Calculated properties

* HfTa2WC4 (space group R3m): r2SCAN lattice constant a 3.162 Å, lattice constant c 62.11 Å, density 14.30 g/cm³, mean distance to the nearest neighbour 2.225 Å, shortest distance from C to its first shell of neighbours 2.196 Å, longest distance from C to its first shell of neighbours 2.282 Å
* EuPdPtAs2 (space group P4/nmm), +3% biaxial strain in the (001) plane: PBE lattice constant a 4.622 Å, lattice constant c 9.540 Å, density 9.831 g/cm³, mean distance to the nearest neighbour 2.680 Å, shortest distance from Pd to its first shell of neighbours 2.476 Å, longest distance from Pd to its first shell of neighbours 2.568 Å
* Mg3ScAg4 (space group Im-3m): PBE lattice constant a 6.742 Å, density 5.952 g/cm³, mean distance to the nearest neighbour 2.920 Å
* TiMo3S8 (space group P-6m2), -3% biaxial strain in the (0001) plane: r2SCAN+D3(BJ) lattice constant a 3.108 Å, lattice constant c 24.73 Å, density 4.751 g/cm³, mean distance to the nearest neighbour 2.383 Å, shortest distance from Mo to its first shell of neighbours 2.386 Å, longest distance from Mo to its first shell of neighbours 2.387 Å
* ordered GaTe0.125Se0.875 (space group P3m1): PBE+D3(BJ) lattice constant a 3.813 Å, lattice constant c 31.99 Å, density 5.104 g/cm³, mean distance to the nearest neighbour 2.473 Å, shortest distance from Te to its first shell of neighbours 2.610 Å, longest distance from Te to its first shell of neighbours 2.610 Å
* Pd2Se3S (space group Pc), at 2 GPa: rev-vdW-DF2 lattice constant a 6.148 Å, lattice constant b 6.050 Å, lattice constant c 6.148 Å, density 6.998 g/cm³, mean distance to the nearest neighbour 2.408 Å, shortest distance from S to its first shell of neighbours 2.284 Å
* MnCoNi2 (space group Pmmm), -2.4% biaxial strain in the (001) plane: PBEsol (remark: not the ground state) lattice constant a 2.410 Å, lattice constant b 3.453 Å, lattice constant c 5.010 Å, density 9.207 g/cm³, mean distance to the nearest neighbour 2.410 Å, longest distance from Ni to its first shell of neighbours 2.553 Å
* ScInSe3 (space group I-4m2), +3% biaxial strain in the (001) plane: PBEsol lattice constant a 3.986 Å, lattice constant c 16.98 Å, density 4.883 g/cm³, mean distance to the nearest neighbour 2.627 Å, shortest distance from In to its first shell of neighbours 2.559 Å, longest distance from In to its first shell of neighbours 2.559 Å
* Rb2SrCo2F8 (space group R-3m): PBE+U lattice constant a 6.195 Å, lattice constant c 21.77 Å
* ordered Ta1.6Nb0.4C (space group C2/m): PBEsol lattice constant a 18.88 Å, lattice constant b 3.098 Å, lattice constant c 7.287 Å, density 13.73 g/cm³, mean distance to the nearest neighbour 2.177 Å, β of the conventional cell 106.0 °
* Pb2SeTe (space group P4/mmm), at 1.5 GPa: r2SCAN lattice constant a 4.459 Å, lattice constant c 6.307 Å, density 8.223 g/cm³, mean distance to the nearest neighbour 3.153 Å, mean distance from the Pb site to its 6 nearest neighbours 3.153 Å
* V2Ru3FeGa2 (space group Pn-3m): PBE lattice constant a 5.961 Å
* YNbO4 (space group P-4m2), at 6 GPa: PBEsol lattice constant a 3.527 Å, lattice constant c 5.266 Å, density 6.230 g/cm³, mean distance to the nearest neighbour 2.084 Å, shortest distance from Y to its first shell of neighbours 2.156 Å, longest distance from Y to its first shell of neighbours 2.156 Å; vs measured: YNbO4 (C2/c) at ambient pressure: density 5.52 g/cm³
* LiICl2 (space group R-3m), at 1.5 GPa: PBE+D3(BJ) lattice constant a 6.311 Å, lattice constant c 9.592 Å, density 3.083 g/cm³, mean distance to the nearest neighbour 2.329 Å, shortest distance from Li to its first shell of neighbours 2.261 Å, longest distance from Li to its first shell of neighbours 2.261 Å
* Ge2NCl (space group Pmn21): rev-vdW-DF2 lattice constant a 3.361 Å, lattice constant b 10.04 Å, lattice constant c 4.216 Å, density 4.546 g/cm³, mean distance to the nearest neighbour 2.151 Å
* TiRu3Al6 (space group Amm2): r2SCAN lattice constant a 4.354 Å, lattice constant b 4.352 Å, lattice constant c 14.86 Å, density 6.048 g/cm³, mean distance to the nearest neighbour 2.567 Å, shortest distance from Ti to its first shell of neighbours 2.660 Å
* TiSiN (space group I41md), +1.6% biaxial strain in the (001) plane: PBE lattice constant a 4.306 Å, lattice constant c 7.534 Å, density 4.277 g/cm³, mean distance to the nearest neighbour 1.940 Å, shortest distance from N to its first shell of neighbours 1.873 Å, longest distance from N to its first shell of neighbours 2.162 Å
* Nb2Se5 (space group I4/mmm), at 1 GPa: PBE lattice constant a 6.822 Å, lattice constant c 11.76 Å, density 3.523 g/cm³, mean distance to the nearest neighbour 2.436 Å, shortest distance from Se to its first shell of neighbours 2.383 Å, longest distance from Se to its first shell of neighbours 2.475 Å
* AlB7N8 (space group P-6m2), at 6 GPa: PBE+D3(BJ) lattice constant a 2.595 Å, lattice constant c 23.94 Å, density 2.553 g/cm³, mean distance to the nearest neighbour 1.498 Å, shortest distance from N to its first shell of neighbours 1.498 Å, longest distance from N to its first shell of neighbours 1.498 Å
* MnFe2CoNi8 (space group C2/m), -1% uniaxial strain along [100]: PBE lattice constant a 8.633 Å, lattice constant b 5.020 Å, lattice constant c 6.162 Å, density 8.645 g/cm³, mean distance to the nearest neighbour 2.485 Å, shortest distance from Mn to its first shell of neighbours 2.497 Å
* FeNiB2 (space group Amm2), -1.2% biaxial strain in the (001) plane: PBE lattice constant a 2.959 Å, lattice constant b 2.879 Å, lattice constant c 7.418 Å, density 7.156 g/cm³, mean distance to the nearest neighbour 1.967 Å, shortest distance from Fe to its first shell of neighbours 2.131 Å
* Sn4C3Ge (space group P3m1), -2.4% biaxial strain in the (11-20) plane: rev-vdW-DF2 lattice constant a 3.663 Å, lattice constant c 12.46 Å, density 6.541 g/cm³, mean distance to the nearest neighbour 2.232 Å, shortest distance from C to its first shell of neighbours 2.177 Å, longest distance from C to its first shell of neighbours 2.248 Å
* Si2O3H2 (space group R-3), +2.4% uniaxial strain along [0001]: r2SCAN+D3(BJ) lattice constant a 8.810 Å, lattice constant c 15.12 Å, density 2.082 g/cm³, mean distance to the nearest neighbour 1.527 Å, shortest distance from Si to its first shell of neighbours 1.453 Å, longest distance from Si to its first shell of neighbours 1.625 Å; vs measured: unstrained Si2O3H2 (R-3): density 1.88 g/cm³ (293 K); unstrained Si2O3H2 (R-3): a = 9.131, c = 15.357 Å (diffraction)
* Sn2GeTe3 (space group P-3m1): PBEsol lattice constant a 4.323 Å, lattice constant c 10.85 Å, density 6.554 g/cm³, mean distance to the nearest neighbour 3.057 Å, shortest distance from Ge to its first shell of neighbours 2.982 Å, longest distance from Ge to its first shell of neighbours 2.982 Å
* In2MnFeO6 (space group P21/c): PBE+U lattice constant a 5.194 Å, lattice constant b 5.395 Å, lattice constant c 9.541 Å, β of the conventional cell 121.1 °
* LiFeS2 (space group C2/m), +1.5% biaxial strain in the (001) plane: PBEsol lattice constant a 5.922 Å, lattice constant b 3.433 Å, lattice constant c 5.507 Å, density 3.764 g/cm³, mean distance to the nearest neighbour 2.348 Å, shortest distance from S to its first shell of neighbours 2.279 Å
* ordered In0.5Ga0.5Se0.25Te0.75 (space group Fmm2), at 1.5 GPa: PBE lattice constant a 6.640 Å, lattice constant b 11.66 Å, lattice constant c 11.77 Å, density 6.058 g/cm³, mean distance to the nearest neighbour 2.755 Å, shortest distance from Ga to its first shell of neighbours 2.462 Å
* alpha-SnO (space group P4/nmm), +2% biaxial strain in the (001) plane: r2SCAN+D3(BJ) lattice constant a 3.877 Å, lattice constant c 4.703 Å, density 6.329 g/cm³, mean distance to the nearest neighbour 2.241 Å, shortest distance from O to its first shell of neighbours 2.241 Å, longest distance from O to its first shell of neighbours 2.241 Å; vs measured: unstrained SnO (tetragonal PbO (B10) type, P4/nmm): a = 3.804, c = 4.826 Å; unstrained SnO (tetragonal, PbO (red) type, P4/nmm): density 6.4 g/cm³ (X-ray)
* grattarolaite (Fe3PO7) (space group R3m), +2.4% biaxial strain in the (0001) plane: PBE (remark: not the ground state) lattice constant a 8.382 Å, lattice constant c 6.844 Å, density 3.714 g/cm³, mean distance to the nearest neighbour 1.773 Å, shortest distance from P to its first shell of neighbours 1.552 Å, longest distance from P to its first shell of neighbours 1.592 Å; vs measured: unstrained Fe3PO7 (R3m): density 4.06 g/cm³ (single crystal, 298 K, X-ray diffraction); unstrained Fe3PO7 (rhombohedral, non-centrosymmetric, R3m): a = 7.998, c = 6.854 Å (single crystal, hexagonal setting, single-crystal X-ray diffraction)
* TbNdNi2C8 (space group I4/mmm): PBE lattice constant a 7.607 Å, lattice constant c 7.841 Å
* ordered In0.8Ga0.2P (space group Imm2): PBEsol lattice constant a 4.091 Å, lattice constant b 20.48 Å, lattice constant c 5.790 Å, density 4.682 g/cm³, mean distance to the nearest neighbour 2.470 Å, shortest distance from In to its first shell of neighbours 2.528 Å
* Hf2N2S (space group P-3m1): r2SCAN lattice constant a 3.569 Å, lattice constant c 6.400 Å, density 9.809 g/cm³, mean distance to the nearest neighbour 2.246 Å